DFT results

Q: What does SevenNet-0 (machine-learned potential) give for ordered K0.5Na0.5TaO3 (P4/mmm, tetragonal)?
A: The single-crystal elastic constant C44 is 76.11 GPa.

Task: estimate the PW91 result for ordered Sn0.5Si0.5O2 (Cmmm, orthorhombic) (-1.5% (001) biaxial strain).
Answer: strain-induced change in total energy 5.647 meV/atom and mean biaxial stress (tension positive) -6.195 GPa

Q: What does DFT-LDA give for hexagonal close-packed Ni?
A: The total magnetic moment per atom is 0.65 μB per atom.
In experiments on Ni (fcc, Fm-3m), the saturation moment per atom is 0.61 μB.

Task: estimate the MEAM (force field) result for Nb (Im-3m).
Answer: bulk modulus B_0 173 GPa
Experimentally, it has a bulk modulus of 171.62 GPa (298 K).

Task: estimate the LDA+SOC result for Te2Zr (P-3m1, trigonal) (-1% (0001) biaxial strain).
Answer: DOS near E_F (about ±0.2 eV) 0.378 states/eV per atom and average Fermi velocity 5.150 10⁵ m/s

Q: What does MACE-MPA-0 (machine-learned potential) give for C2GeTa (P3m1, trigonal) (P3m1 ordering, 25% unlike pairs)?
A: The V/N is 13.1 A^3/atom.

Task: estimate the TPSS result for HfN3VZr (Imm2, orthorhombic) (+2% (001) biaxial strain).
Answer: DOS near E_F (about ±0.2 eV) 0.388 states/eV per atom, spin polarization P close to the Fermi level 18.43 % and largest local magnetic moment (spin contribution) 1.540 μB

Q: What does DFT (r2SCAN) give for body-centered cubic W?
A: The DOS near E_F (about ±0.2 eV) is 0.396 states/eV per atom, the average Fermi velocity is 8.708 10⁵ m/s, the VRH shear modulus G is 159.6 GPa, the aggregate Young's modulus Y (VRH) is 412.5 GPa, the single-crystal elastic constant C11 is 572.3 GPa and the single-crystal elastic constant C12 is 210.0 GPa.
As measured, it has a shear modulus of 160.6 GPa (bcc), a Young's modulus of 405 GPa (298 K, fibre), a C11 of 522.39 GPa (cubic, single crystal, 297 K) and a C12 of 198 GPa (cubic, single crystal, 293 K).

Q: What does EAM (force field) give for Co2Fe3Ni (Cmmm, orthorhombic) (uniaxially strained by -1% along [010]) (remark: doubtful: it relaxed to a cell whose proportions differ from the given one's by over 8%)?
A: The V/N is 11.4 A^3/atom.

Task: estimate the MACE-MPA-0 (machine-learned potential) result for NbO6PbSr2 (P4/mmm, tetragonal).
Answer: V/N 15.4 A^3/atom

Task: estimate the DFT-LDA result for TaWS3Te (P3m1).
Answer: DOS near E_F (about ±0.2 eV) 0.429 states/eV per atom

Task: estimate the MACE-MPA-0 (machine-learned potential) result for CaCo2O4 (Cmcm) (-0.75% biaxial strain in the (001) plane).
Answer: strain-induced change in total energy 0.618 meV/atom and mean biaxial stress (tension positive) -1.245 GPa

Task: estimate the MACE-MPA-0 (machine-learned potential) result for Hg6S3Se2Te (P3m1, trigonal).
Answer: lowest zone-center optical phonon frequency (negative if imaginary) 15.19 cm^-1

Task: estimate the DFT (PBEsol) result for Cl6CsSn2Tl (P4/mmm, tetragonal).
Answer: m_h* (harmonic average over directions) 0.062 m₀

Task: estimate the DFT-LDA result for ordered Sn0.75Si0.25 (P3m1, trigonal) (remark: doubtful).
Answer: DOS near E_F (about ±0.2 eV) 0.145 states/eV per atom

Task: estimate the DFT (PBE) result for Hf3S8Sn (P-4m2, tetragonal).
Answer: V/N 21.1 A^3/atom

Task: estimate the DFT (PBE) result for ordered Sc0.5Al0.5N (P3m1, trigonal) (remark: doubtful).
Answer: electron effective mass 0.81 m₀

Q: What does DFT (PBEsol) give for CoPdSe2Te2 (P2/m, monoclinic)?
A: The V/N is 20.6 A^3/atom.

Task: estimate the PET-MAD-S 1.6 (machine-learned potential) result for As2Ga3P (P3m1, trigonal).
Answer: VRH shear modulus G 43.08 GPa, aggregate Young's modulus Y (VRH) 106.5 GPa, single-crystal elastic constant C11 132.7 GPa, single-crystal elastic constant C12 38.83 GPa, single-crystal elastic constant C13 30.42 GPa and single-crystal elastic constant C33 142.0 GPa

Q: What does optB86b-vdW give for Ti5Nb2NiSi8 (Pm) (+2% biaxial strain in the (001) plane, other dimensions held)?
A: The DOS near E_F (about ±0.4 eV) is 0.513 states/eV per atom.

Task: estimate the PET-MAD-S 1.6 (machine-learned potential) result for Ru2Ta3 (P4/mmm, tetragonal).
Answer: V/N 16.2 A^3/atom

Task: estimate the DFT (PBEsol) result for Al5CuNi2Ru2 (P2/m, monoclinic) (uniaxially strained by +2.4% along [001]) (remark: doubtful).
Answer: uniaxial stress (tension positive) 4.675 GPa

Q: What does DFT (PBE) give for Al2GaP3 (P3m1, trigonal) (remark: without LO-TO splitting)?
A: The highest-frequency Γ mode without LO–TO splitting is 433 cm^-1.

Task: estimate the DFT (PBEsol) result for AuCuSn8 (C222, orthorhombic).
Answer: d_max from Au to its first coordination shell 2.895 Å

Task: estimate the SevenNet-l3i5 (machine-learned potential) result for MnO6Pb2Ti (P4/mmm, tetragonal).
Answer: V/N 12.3 A^3/atom

Q: What does MACE-MPA-0 (machine-learned potential) give for Co6MgSn6 (P6/mmm, hexagonal)?
A: The VRH shear modulus G is 46.37 GPa, the aggregate Young's modulus Y (VRH) is 123.1 GPa, the single-crystal elastic constant C11 is 187.8 GPa, the single-crystal elastic constant C12 is 82.92 GPa, the single-crystal elastic constant C13 is 67.83 GPa and the single-crystal elastic constant C33 is 266.1 GPa.

Q: What does PET-OMat-S (machine-learned potential) give for Co6FeMn (P4/mmm, tetragonal)?
A: The formation enthalpy is 0.04 eV atom⁻¹.

Q: What does PBE+D3(BJ) give for chalcopyrite AlCuSe2 (I-42d, tetragonal)?
A: The formation enthalpy is -0.57 eV atom⁻¹.

Task: estimate the PET-MAD-S 1.6 (machine-learned potential) result for ordered Mg0.5Zn0.5O (Cm, monoclinic).
Answer: VRH shear modulus G 45.13 GPa and aggregate Young's modulus Y (VRH) 121.5 GPa

Task: estimate the DFT (PBE) result for NZr (P63/mmc, hexagonal) (-1% (0001) biaxial strain) (remark: without LO-TO splitting).
Answer: highest-frequency Γ mode without LO–TO splitting 619 cm^-1

Q: What does DFT (PBEsol) give for A15 Mo3Os?
A: The V/N is 15.1 A^3/atom.
Experiment gives it a volume of 15.33 Å³/atom (diffraction).

Task: estimate the DFT-LDA result for FeMnTi2 (P4/mmm, tetragonal) (+1.5% (001) biaxial strain).
Answer: DOS near E_F (about ±0.2 eV) 0.698 states/eV per atom, average Fermi velocity 3.554 10⁵ m/s, spin polarization P close to the Fermi level -33.55 % and largest local magnetic moment (spin contribution) 0.617 μB